Calculations on NbSiAs in P4/nmm (-3% biaxial strain in the (110) plane) with DFT-PBEsol yield an average volume per atom of 15.1 Å³/atom. In experiments on unstrained NbSiAs (P4/nmm), the volume is 16.04 Å³/atom (diffraction).
Calculations on copper(I) selenide in #96 (on the lattice of Cu2S) with DFT (LDA) yield a computed energy band gap of 0.35 eV. Experiment gives unstrained Cu2Se (phase not stated) a band gap of 1.2 eV (possibly direct).
Calculations on Na2RbPS4 in #121 with DFT-PBEsol (remark: without LO-TO splitting) yield an ω_max(Γ) of 531 cm⁻¹.
Calculations on Li2MoOF5 in #8 with WC yield a largest on-site spin moment of 0.569 Bohr magnetons.
With hybrid DFT (HSE06), we obtain for SrAu2Ge2 in I4/mmm a computed energy band gap of 0.00 eV.
Calculations on Rb2BiIO6 in #225 with DFT (LDA) yield a formation energy from the elements of -1.30 eV atom⁻¹.
With DFT-PBEsol, we obtain for Ga2InN2As in #156 an electron-phonon resistivity at 300 K of 40.2 micro-ohm cm.
With DFT (r2SCAN), we obtain for Mg4RhAu in #123 a density of 6.207 g/cm³, an average nearest-neighbor distance ⟨dNN⟩ of 2.745 angstrom, a unit-cell parameter a of 3.279 angstrom, a unit-cell edge length c of 9.882 angstrom and an average Au-site bond length (8 nearest neighbors) of 2.790 angstrom.